1. NiZnY2B2N2 (P-4m2, #115): r²SCAN average volume per atom 11.8 Å³/atom
2. W5Nb3 (Im-3m, #229): LDA average volume per atom 16.0 Å³/atom
3. Al2Co (Fm-3m, #225): SevenNet-l3i5 (machine-learned potential) ΔE_f -0.34 eV/atom
4. Au2MgGeS4 (I-4, #82): HSE06 computed electronic band gap 1.27 eV
5. Cu8PtNi (P4/m, #83), -0.8% (001) biaxial strain: PET-MAD-S 1.6 (machine-learned potential) (remark: without LO-TO splitting) highest phonon wavenumber at q = 0 (without LO–TO splitting) 244 cm^-1
6. CdGa2O4 (cadmium gallate) (Fd-3m, #227), lattice fixed to that of ZnGa2O4: HSE06 computed electronic band gap 4.03 eV [observed: unstrained CdGa2O4 (Fd-3m): band gap 3.5 eV (powder, diffuse reflectance)]
7. WAs2 (tungsten diarsenide) (P63/mmc, #194): rSCAN computed electronic band gap 0.00 eV
8. Rh (rhodium) (P63/mmc, #194): GGA-PBEsol ab-plane ρ × λ 4.292 10⁻¹⁶ Ω m², ρλ along the c-axis 3.453 10⁻¹⁶ Ω m²
9. RhIrMo2 (P4/mmm, #123), +2.4% (001) biaxial strain: r²SCAN (remark: doubtful: differences from other cells or methods may come from unequal k-meshes, smearings or other settings) minimum optical phonon frequency ω_min at the Γ point (imaginary modes negative) 114.2 cm^-1
10. Ga3InS2Se4 (P1, #1): SevenNet-0+D3(BJ) (machine-learned potential) polycrystalline shear wave velocity 1.847 km s⁻¹, Debye temperature from elastic constants 212.0 K
11. SnPb2STe2 (P3m1, #156), -0.8% (0001) biaxial strain: GGA-PBEsol average volume per atom 29.6 Å³/atom
12. PtNiNb (C2/c, #15): PBEsol+DMFT maximum PM-phase persistent d-shell moment 0.097 μ_B, max. instantaneous d moment 1.728 μ_B, mass enhancement factor 1.247
13. Pt2SrB2C (I4/mmm, #139): PET-OMat-S (machine-learned potential) elastic tensor component C44 64.62 GPa, ν (Hill average) 0.312, longitudinal sound velocity v_l (polycrystalline) 5.175 km s⁻¹, polycrystalline shear wave velocity 2.703 km s⁻¹, Debye temperature from elastic constants 377.4 K
14. Zn4Ag2Au4SrBa (C2/m, #12), pressurized to 6 GPa: BEEF-vdW DOS within ~0.4 eV of E_F 0.348 states/eV per atom
15. CGeSi6 (Cm, #8): r²SCAN (remark: without LO-TO splitting) highest phonon wavenumber at q = 0 (without LO–TO splitting) 728 cm^-1
16. Co2NiGe2 (P3m1, #156): r²SCAN phonon contribution to the basal-plane electrical resistivity at room temperature 15.29 μΩ cm, phonon-induced electrical resistivity in the c direction at room temperature 32.60 μΩ cm, EPC constant λ 0.269, mean free path l_e of conduction electrons at room temperature 6.472 nm